Compound	Symmetry	experimental value	Theory	Remark	Result
wurtzite CuI	-	volume 28.51 Å³/atom (diffraction)	AM05	-	mean atomic volume 26 Å³ per atom
ordered Zr0.5Ti0.5S2	R-3m	-	r²SCAN+rVV10	-	DOS within ~0.2 eV of EF 0.370 states/eV per atom
tetragonal InTe	I4/mcm	-	PBE	without LO-TO splitting	highest-frequency Γ mode without LO–TO splitting 177 cm^-1
B2 C1 Cr3 Pt1	Cmcm	-	PBE	-	enthalpy of formation -0.1 eV/atom